* Mn2Ge (P63/mmc), silver at the manganese position (11-fold site), 8.33% Ag: r²SCAN lattice constant a 4.327 Å, lattice constant c 5.396 Å, mean distance from the doped site to its 11 nearest neighbours 2.780 Å, change in volume per atom 6.189 %
* B2 VRu: r²SCAN lattice constant a 2.986 Å, density 9.481 g/cm³, mean distance to the nearest neighbour 2.586 Å, shortest distance between two atoms 2.586 Å [expt.: a = 3.003 Å (polycrystal, X-ray diffraction)]
* HfZrSnSe6 (R3): HSE06+D3 lattice constant a 6.553 Å, lattice constant c 19.19 Å, density 6.021 g/cm³, mean distance to the nearest neighbour 2.676 Å, mean spacing of the layers 6.396 Å
* Y3C2 (P-3m1): r²SCAN lattice constant a 3.634 Å, lattice constant c 9.306 Å, density 4.535 g/cm³, mean distance to the nearest neighbour 2.436 Å, shortest distance between two atoms 2.385 Å